orthorhombic rubidium platinum telluride (Rb2Pt3Te4) (Fddd, #70) by r2SCAN+rVV10 -> formation enthalpy -0.67 eV per atom
Mg2MnH7 (Pmn21) by DFT (r2SCAN) -> formation enthalpy -0.22 eV per atom
hexagonal cesium hexabromopalladate(IV) (Cs2PdBr6) (P6_3mc, #186) by HSEsol -> formation enthalpy -1.12 eV per atom
orthorhombic potassium copper zirconium sulfide (KCuZrS3) (Cmcm, #63) by DFT (r2SCAN) -> formation enthalpy -1.50 eV per atom
orthorhombic rubidium nickel phosphide (Rb2NiP2) (Cmcm, #63) by DFT (PBE) -> formation enthalpy -0.46 eV per atom
RbCu2TaO5 (P4/mmm) by r2SCAN+rVV10 -> formation enthalpy -1.75 eV per atom
monoclinic Li3Fe2P3O8 (Pm, #6) by r2SCAN+U -> formation enthalpy -1.85 eV per atom
trigonal calcium cadmium arsenide (CaCd2As2) (P-3m1, #164) by HSEsol -> formation enthalpy -0.70 eV per atom
Rb2NiCoCl6 (P4/mmm) by r2SCAN+U+rVV10 -> formation enthalpy -1.54 eV per atom
tetragonal rubidium palladium fluoride (Rb2PdF5) (P4/mmm, #123) by DFT (r2SCAN) -> formation enthalpy -2.35 eV per atom
NbBe2H9 (P1) by DFT (r2SCAN) -> formation enthalpy -0.04 eV per atom
orthorhombic tungsten diselenide (WSe2) (Pnma, #62) by DFT (PBE) -> formation enthalpy -0.47 eV per atom [experiment: WSe2 (P63/mmc): formation enthalpy -185.3 kJ/mol (298 K)]
BaCu2O3 (C2/c) by DFT (r2SCAN) -> formation enthalpy -1.47 eV per atom
monoclinic holmium silver selenide (HoAgSe2) (P2/m, #10) by DFT (r2SCAN) -> formation enthalpy -1.41 eV per atom
tetragonal ZrTi2Ru intermetallic (P4/mmm, #123) by DFT (r2SCAN) -> formation enthalpy -0.37 eV per atom
tetragonal chalcocite (copper(I) sulfide) by r2SCAN+rVV10 -> formation enthalpy -0.20 eV per atom [experiment: Cu2S (phase not stated): formation enthalpy -79.5 kJ/mol]
Zr5GeSb3 (P63/mcm) by DFT (r2SCAN) -> formation enthalpy -0.89 eV per atom
K2Sr2Ir2O9 (P-3m1) by DFT (r2SCAN) -> formation enthalpy -1.69 eV per atom
Rb3MoOCl4 (P4/mmm) by r2SCAN+rVV10 -> formation enthalpy -1.90 eV per atom
cubic NiAsTe (P2_13, #198) by r2SCAN+rVV10 -> formation enthalpy -0.22 eV per atom
MnB2O4 (C2221) by r2SCAN+U -> formation enthalpy -2.45 eV per atom
monoclinic lithium strontium beryllium nitride (LiSr2Be2N3) (C2/c, #15) by r2SCAN+rVV10 -> formation enthalpy -0.99 eV per atom
orthorhombic rubidium potassium iron fluoride (Rb2KFeF5) (Imm2, #44) by r2SCAN+U -> formation enthalpy -2.75 eV per atom
monoclinic sodium manganese iron fluoride (NaMnFeF7) (C2/c, #15) by r2SCAN+U -> formation enthalpy -2.74 eV per atom
tetragonal francium lithium chloride (FrLiCl2) (I-4m2, #119) by r2SCAN+rVV10 -> formation enthalpy -2.15 eV per atom
trigonal chromium zirconium oxide (Cr2ZrO8) (P-3m1, #164) by r2SCAN+U -> formation enthalpy -2.19 eV per atom
Te2Br6 (C2/m) by rev-vdW-DF2 -> formation enthalpy -0.27 eV per atom
trigonal beryllium tungsten molybdenum oxide (Be2WMoO8) (P3_221, #154) by r2SCAN+U -> formation enthalpy -2.36 eV per atom
tetragonal tungsten osmium gallium antimonide (W2Os4GaSb) (P4/mmm, #123) by DFT (r2SCAN) -> formation enthalpy 0.32 eV per atom
orthorhombic Sm3Pd2Sn3 intermetallic (Cmcm, #63) by DFT (PBE) -> formation enthalpy -0.87 eV per atom
orthorhombic NaAg2SI (Fmm2, #42) by r2SCAN+rVV10 -> formation enthalpy -0.59 eV per atom
orthorhombic titanium iron beryllium germanide (Ti3Fe2BeGe3) (Pmmn, #59) by r2SCAN+rVV10 -> formation enthalpy -0.49 eV per atom